{"compound": "orthorhombic Zr3HfO8", "space_group": "C222", "system": "Y incorporated on the Zr sublattice (Y_Zr) (site 1 of 2), 1 of 12 replaced", "method": "HSE03", "remark": "doubtful: the run may have ended in a false, metastable or unconverged electronic or spin state", "calculated largest gap near E_F [eV]": 5.152, "calculated gap between the highest occupied and lowest unoccupied levels [eV]": 0.000, "largest local magnetic moment (spin contribution) [Bohr magnetons]": 0.156}
{"compound": "trigonal HgBr2", "space_group": "P-3m1", "system": "neutral interstitial Cu (Cu_i), 27-atom supercell", "method": "HSE06+D3(BJ)", "calculated largest gap near E_F [eV]": 1.488, "calculated gap between the highest occupied and lowest unoccupied levels [eV]": 0.284, "largest local magnetic moment (spin contribution) [Bohr magnetons]": 0.313, "measured": "undoped HgBr2 (Cmc21): band gap = 3.3 eV"}